{"compound": "tetragonal LaCoZnGa2", "space_group": "P4/mmm", "method": "r2SCAN", "volume [Å³ per atom]": 19.2}
{"compound": "YPdIn2", "space_group": "I4mm", "method": "r2SCAN", "electrons per atom (filled shells, In 5p)": 2.2, "band centre from the Fermi level (filled shells, In 5p) [eV]": -2.77}
{"compound": "MgGa2Se4", "space_group": "I-42m", "method": "HSE06", "calculated least direct gap [eV]": 2.21, "calculated band gap with spin-orbit coupling [eV]": 2.08, "calculated least direct gap with spin-orbit coupling [eV]": 2.08, "measured": "MgGa2Se4 (defect chalcopyrite-like, tetragonal, I-4): band gap 2.96 eV (powder, 300 K, UV-Vis-NIR diffuse reflectance)"}
{"compound": "SnP2O6F2", "space_group": "P-3", "method": "r2SCAN+rVV10", "distance to the next valence band [eV]": 0.02}
{"compound": "orthorhombic La2HfSe5", "space_group": "Pnma", "method": "r2SCAN", "electron density of states mass [m_e]": 0.76, "effective density of conduction states at 300 K [per cm³]": 1.7e+19, "distance to the next conduction band [eV]": 0.30, "hole mass [m_e]": 0.52, "hole density of states mass [m_e]": 0.54, "effective density of valence states at 300 K [per cm³]": 1e+19}
{"compound": "tetragonal Sc3Ga4", "space_group": "I4/mmm", "method": "r2SCAN", "states at the Fermi level per eV per atom of its element (Sc 3d)": 0.96, "states at the Fermi level per eV per atom of its element (Ga 4s)": 0.022, "states at the Fermi level per eV per atom of its element (Ga 4p)": 0.26}
{"compound": "orthorhombic C10H10CdCl2N2S2", "space_group": "Fdd2", "method": "r2SCAN+rVV10", "field gradient Vzz (N) [×10²¹ V/m²]": -2.80, "field gradient's asymmetry (N)": 0.95, "quadrupole coupling size (N) [MHz]": 1.39, "highest NQR line (N) [MHz]": 1.37, "field gradient Vzz (Cd) [×10²¹ V/m²]": -5.65, "field gradient's asymmetry (Cd)": 0.66}
{"compound": "tetragonal BaCu2InSe4", "space_group": "I-42m", "method": "r2SCAN+rVV10", "states at the Fermi level [per eV per atom]": 0.48}
{"compound": "tetragonal Sc2NiGa8", "space_group": "P4/mmm", "method": "r2SCAN", "states at the Fermi level [per eV per atom]": 0.29}
{"compound": "Ca2Ni4Ge3Sb", "space_group": "P-4m2", "method": "r2SCAN", "mean Bader charge (Ca) [e]": 1.41, "mean Bader charge (Ni) [e]": -0.41, "mean Bader charge (Ge) [e]": -0.35, "mean Bader charge (Sb) [e]": -0.12}
{"compound": "orthorhombic RhSbSe3", "space_group": "Pnma", "method": "r2SCAN", "band centre from the valence band top (filled shells, Se 4p) [eV]": -3.33}
{"compound": "orthorhombic Cs2CuMnS4", "space_group": "Fddd", "method": "r2SCAN+rVV10", "nearest neighbours (Mn–S) [Å]": 2.13, "nearest neighbours (Cu–S) [Å]": 2.27, "nearest neighbours (Cs–S) [Å]": 3.48}
{"compound": "tetragonal Cu2ZnAsS4", "space_group": "I-42m", "method": "r2SCAN", "elastic constant (C11) [GPa]": 99.1, "elastic constant (C12) [GPa]": 64.2, "elastic constant (C13) [GPa]": 65.5, "elastic constant (C33) [GPa]": 96.0, "elastic constant (C44) [GPa]": 13.4, "elastic constant (C66) [GPa]": 18.8}
{"compound": "hexagonal Ta3SiC2", "space_group": "P6_3/mmc", "method": "r2SCAN", "plasma frequency [eV]": 5.11, "rms Fermi velocity [×10⁵ m/s]": 5.18, "resistivity times mean free path [×10⁻¹⁶ Ω m²]": 10.8, "lowest plasma frequency [eV]": 4.71, "highest plasma frequency [eV]": 5.83, "resistivity times mean free path along best axis [×10⁻¹⁶ Ω m²]": 9.36}
{"compound": "hexagonal Ti6MnBi2", "space_group": "P-62m", "method": "r2SCAN", "resistivity times mean free path along worst axis [×10⁻¹⁶ Ω m²]": 121}
{"compound": "tetragonal CrCo5P", "space_group": "P4/mmm", "method": "r2SCAN", "colour CIELAB (L*)": 84, "colour CIELAB (a*)": 0.00, "colour CIELAB (b*)": 1, "colour CIELAB (C*)": 1}
{"compound": "triclinic C12H11Cl2N3Zn", "space_group": "P-1", "method": "r2SCAN+rVV10", "hole mass (at 2° from [01−1]) [m_e]": 2.0, "hole mass (at 6° from a) [m_e]": 10}
{"compound": "rhombohedral Tl2PbBeCl6", "space_group": "R3", "method": "r2SCAN+rVV10", "electron density of states mass [m_e]": 1.8, "effective density of conduction states at 300 K [per cm³]": 6.2e+19, "distance to the next conduction band [eV]": 0.41, "hole mass [m_e]": 4.5, "hole density of states mass [m_e]": 4.2, "effective density of valence states at 300 K [per cm³]": 2.2e+20}
{"compound": "tetragonal Nb2WRh9", "space_group": "P4/mmm", "method": "r2SCAN", "plasma frequency [eV]": 5.25, "rms Fermi velocity [×10⁵ m/s]": 5.45, "resistivity times mean free path [×10⁻¹⁶ Ω m²]": 10.3, "lowest plasma frequency [eV]": 5.00, "highest plasma frequency [eV]": 5.37, "resistivity times mean free path along best axis [×10⁻¹⁶ Ω m²]": 9.82}
{"compound": "Y5P4Se", "space_group": "C2/m", "method": "r2SCAN", "interband ε2 (0.5 eV)": 1.1, "interband ε2 (0.75 eV)": 0.34, "interband ε2 (1 eV)": 0.15, "interband ε2 (1.25 eV)": 0.14, "interband ε2 (1.5 eV)": 0.27, "interband ε2 (2 eV)": 5.6}
{"compound": "LaY5S6", "space_group": "C2/m", "method": "r2SCAN", "states at the Fermi level [per eV per atom]": 0.48}
{"compound": "monoclinic Ni6Pt", "space_group": "C2/m", "method": "HSE06", "calculated band gap [eV]": 0.00}
{"compound": "C32H28N4NiO8", "space_group": "P-1", "method": "r2SCAN+rVV10", "field gradient Vzz (Ni) [×10²¹ V/m²]": -3.66, "field gradient's asymmetry (Ni)": 0.53, "quadrupole coupling size (Ni) [MHz]": 14.3, "highest NQR line (Ni) [MHz]": 7.49}
{"compound": "Sc2GaSb", "space_group": "Cmcm", "method": "r2SCAN", "bulk modulus [GPa]": 71}
{"compound": "monoclinic HgPoI", "space_group": "C2/m", "method": "r2SCAN+rVV10 shifted to the HSE06 gap", "refractive index at 589 nm (along b)": 3.16, "refractive index at 589 nm (at 30° from c)": 3.15, "refractive index at 589 nm (at 36° from a)": 4.35}
{"compound": "trigonal CaCu2S2", "space_group": "P-3m1", "method": "r2SCAN", "distance to the next valence band [eV]": 0.00}
{"compound": "orthorhombic Y3Au", "space_group": "Pnma", "method": "r2SCAN", "volume [Å³ per atom]": 29.1}
{"compound": "orthorhombic Pt3In2Sb", "space_group": "Cmcm", "method": "r2SCAN", "electrons per atom (filled shells, Sb 5s)": 1.6, "band centre from the Fermi level (filled shells, Sb 5s) [eV]": -9.98, "electrons per atom (filled shells, Sb 5p)": 3.1, "band centre from the Fermi level (filled shells, Sb 5p) [eV]": -4.28}
{"compound": "triclinic C14H10ClN3O4", "space_group": "P-1", "method": "r2SCAN+rVV10 shifted to the HSE06 gap", "refractive index at 589 nm (at 34° from b)": 1.56, "refractive index at 589 nm (at 50° from a)": 2.00, "refractive index at 589 nm (at 43° from c)": 2.34}
{"compound": "Ca3Y4S8", "space_group": "C2/m", "method": "r2SCAN", "interband ε2 (0.5 eV)": 0.94, "interband ε2 (0.75 eV)": 1.6, "interband ε2 (1 eV)": 0.56, "interband ε2 (1.25 eV)": 0.55, "interband ε2 (1.5 eV)": 0.84, "interband ε2 (2 eV)": 0.41}
{"compound": "SrPd2GeSb", "space_group": "P4/nmm", "method": "r2SCAN", "resistivity times mean free path along worst axis [×10⁻¹⁶ Ω m²]": 21.3}
{"compound": "cubic Na6VO5Br", "space_group": "F-43m", "method": "r2SCAN", "r2SCAN gap without the coupling [eV]": 3.03}